Calculated properties

Compound & Symmetry & Case & Functional & Remark & Result & experiment \\
\hline
La2PdCuSb4 & P-4m2 & - & DFT-PBE & - & density of states N(E) averaged over approximately EF ± 0.2 eV 0.435 states/eV per atom & - \\
Ge5SiN8 & R-3m & -3.6% uniaxial strain along [1-100] & WC & - & calculated Eg (direct) 1.788 eV & - \\
m-zirconium dioxide & - & at 7.5 GPa & DFT-PBE & - & volume per atom 11.4 Å3/atom & ZrO2 (P21/c) at ambient pressure: volume 11.88 Å³/atom (diffraction) \\
Mn3Co3Ni2N2 & P4mm, #99 & - & PET-OMat-S (machine-learned potential) & - & E_f -0.11 eV per atom & - \\
CoAgAl2 & P4/mmm & - & rVV10 & - & E_f -0.31 eV per atom & - \\
PbAl2TiO6 & P4/mmm, #123 & - & DFT-PBEsol & - & volume per atom 9.9 Å3/atom & - \\
MgZnO2 & P3m1 & - & revPBE+D3(BJ) & - & relative total energy (Pmn21 phase taken as zero) -2.60 meV per atom & - \\
Ag2Sc2TeSe3 & Fmm2, #42 & - & MACE-MPA-0 (machine-learned potential) & - & E_f -0.89 eV per atom & - \\
manganese disilicide & I4/mmm, #139 & - & SevenNet-l3i5 (machine-learned potential) & doubtful: it relaxed to a cell whose proportions differ from the given one's by over 8% & elastic Debye temperature θD 537.8 K & - \\
NbNF & Cmmm & - & DFT-r2SCAN & - & density of states N(E) averaged over approximately EF ± 0.2 eV 0.461 states/eV per atom & - \\
alpha-silicon nitride & - & (0001) plane strained biaxially by +1% & GFN1-xTB (tight binding) & - & strain energy Es 2.478 meV per atom; average of the two in-plane principal stresses (tension taken as positive) 3.483 GPa & - \\
GeBi2Te4 & - & freestanding sheet & DFT-PBEsol & - & calculated band gap 0.92 eV & - \\
Sc5Al2N7 & R-3m & - & WC & doubtful: the gap is so narrow that the bands may be inverted & hole effective mass mh* harmonically averaged over directions 0.420 m₀ & - \\
SrVBO4 & Ccc2, #37 & - & PBE+U & - & maximum spin magnetic moment on a single atom 1.910 μ_B & - \\
VNbS4 & - & freestanding sheet, uniaxially strained by +2% along a shortest lattice vector, transverse dimensions unchanged & DFT (LDA) & - & net magnetic moment μ 0.00 μB/atom & - \\
TaVCN & R3m & on the lattice of TaNbCN & WC & - & density of states N(E) averaged over approximately EF ± 0.2 eV 0.505 states/eV per atom; average band velocity magnitude at EF 4.068 10⁵ m/s & - \\
antimony triselenide & - & freestanding sheet, using the Sb2S3 cell parameters & PBE0@PBE & - & IP 5.46 eV & - \\
In2PBr & R3m & - & DFT (LDA) & - & hole effective mass mh* harmonically averaged over directions 0.578 m₀; Voigt–Reuss–Hill shear modulus 9.99 GPa; E_Hill 26.57 GPa; elastic modulus C11 57.07 GPa; elastic modulus C12 24.15 GPa & - \\
ScYAl2O6 & P-3m1, #164 & (0001) plane strained biaxially by -1% & DFT-PBE & - & volume per atom 11.2 Å3/atom & - \\
In3GaP4 & Pmm2, #25 & - & DFT-PBEsol & - & E_f -0.24 eV per atom & - \\
GeSi4C5 & Cm, #8 & at 12 GPa & DFT-r2SCAN & doubtful & average electron effective mass 0.29 m₀ & - \\
half-Heusler CePdBi & - & - & DFT-PBE & - & net magnetic moment μ 0.33 μB/atom & - \\
Cs2AgInI6 & P4/mmm, #123 & - & PET-OMAD-S (machine-learned potential) & - & volume per atom 40.3 Å3/atom & - \\
PbCd6HgSe8 & Pm, #6 & (001) plane strained biaxially by +1% & DFT-PBEsol & - & strain energy Es 0.966 meV per atom; average of the two in-plane principal stresses (tension taken as positive) 0.617 GPa & - \\